AgPb2 (P6/mmm) by DFT-PBEsol → average DOS within approximately ±0.2 eV of the Fermi level 0.486 states/eV per atom, mean Fermi speed 8.795 10⁵ m/s
6H-ZnS, initially P63mc, polymorph 2 by DFT-r2SCAN (remark: doubtful: it includes the strain energy of another functional's geometry) → E_f -0.98 eV per atom [expt.: ZnS (sphalerite, F-43m): formation enthalpy = -206 kJ/mol (298 K)]
Al₄PSb₃ (Pmm2, orthorhombic), biaxially strained by +2% in the (001) plane, cell otherwise fixed by PBE0 → theoretical lowest direct band-gap energy E_dir 2.000 eV
rock-salt PbSe (Fm-3m), started as rocksalt by DFT (LDA) → E_f -0.59 eV per atom [expt.: formation enthalpy = -98.5 kJ/mol (298.15 K, mean of electrochemical cell and calorimetry values)]
PbMgO₂ (P4/nmm, tetragonal) by MACE-MPA-0 (machine-learned potential) (remark: doubtful: it relaxed to a cell whose proportions differ from the given one's by over 8%) → volume 17.9 Å³/atom
PdFeGaAl (P4mm, tetragonal) by DFT-PBEsol → ρ 8.450 g cm⁻³, mean nearest-neighbour (NN) spacing 2.501 Å, a-axis length 2.941 Å, c lattice constant 5.885 Å, average distance from the Fe site to its 8 nearest neighbors 2.464 Å
Tl₂SiF₆ (Fm3̄m, cubic) by PET-OMAD-S (machine-learned potential) → volume 16.6 Å³/atom
PbGeSSe (Pmm2, orthorhombic) by PET-OMat-S (machine-learned potential) → volume 26.7 Å³/atom
GdAu2 (P6/mmm), at 3 GPa by LDA+U → volume 19.9 Å³/atom
Sc2InAl2N5 (R-3m) by DFT (LDA) → theoretical bandgap energy 1.33 eV
rock-salt SnP (Fm3̄m, cubic) by BLYP → average DOS within approximately ±0.2 eV of the Fermi level 0.328 states/eV per atom
SnSi3C4 (Pmm2) by r²SCAN+D3(BJ) → reciprocal of the direction-averaged inverse hole effective mass 0.605 m_e
TaPt₃ (Pmmn, orthorhombic), -1% (001) biaxial strain by DFT-r2SCAN → average DOS within approximately ±0.2 eV of the Fermi level 0.511 states/eV per atom, energy difference ΔE with respect to the unstrained lattice 4.707 meV atom⁻¹, mean in-plane normal stress in the tension-positive convention -4.843 GPa
SnGeO₄ (Pmn2₁, orthorhombic) by DFT-PBE → a-axis length 3.093 Å, b 9.342 Å, c lattice constant 4.633 Å, ρ 6.335 g cm⁻³, mean nearest-neighbour (NN) spacing 1.963 Å
Ga2HfZrP4F2 (Imm2), at 2 GPa by DFT-r2SCAN (remark: doubtful: the gap is so narrow that the bands may be crossed or inverted) → theoretical bandgap energy 0.14 eV
CrTi₄NbN₆ (P3̄m1, trigonal), uniaxial strain ε = -1% along [0001] by DFT-PBEsol → a-axis length 2.996 Å, c lattice constant 14.37 Å, ρ 6.249 g cm⁻³, mean nearest-neighbour (NN) spacing 2.090 Å, smallest first-neighbour distance of chromium 2.046 Å, maximum first-shell bond length around chromium 2.046 Å
Pt4GeSi3 (Pm), -1.5% uniaxial strain along [010] by DFT-PBEsol → a-axis length 5.663 Å, b 3.569 Å, c lattice constant 6.004 Å, ρ 12.82 g cm⁻³, mean nearest-neighbour (NN) spacing 2.434 Å, smallest first-neighbour distance of germanium 2.506 Å
CdHgS₂ (R3m, rhombohedral), uniaxial strain ε = +1% along [112̄0] by r²SCAN+D4 (remark: without LO-TO splitting) → highest-frequency Γ mode without LO–TO splitting 294 cm-1
Ba₄TiSnO₈ (C2/m, monoclinic) by SevenNet-0 (machine-learned potential) → E_f -2.70 eV per atom
MoSSe (P6₃mc, hexagonal), +1.6% (0001) biaxial strain by rev-vdW-DF2 → volume 19.9 Å³/atom
K₆Si₂O₇ (P2₁/c, monoclinic), under 4 GPa pressure by MACE-MPA-0 (machine-learned potential) → volume 16.3 Å³/atom [expt.: K6Si2O7 (P21/c) at ambient pressure: volume = 17.05 Å³/atom (diffraction)]
HfSi3C2Ge2 (P3m1), at 6 GPa by DFT-PBE → a-axis length 3.162 Å, c lattice constant 13.50 Å, ρ 6.136 g cm⁻³, mean nearest-neighbour (NN) spacing 2.098 Å, smallest first-neighbour distance of hafnium 2.218 Å, maximum first-shell bond length around hafnium 2.218 Å
Ge₂Si (Imm2, orthorhombic), under 4 GPa pressure by DFT-PBE → volume 21.6 Å³/atom
TiWCo6 (P4/mmm), +0.75% biaxial strain in the (001) plane by PET-OMat-S (machine-learned potential) → volume 11.6 Å³/atom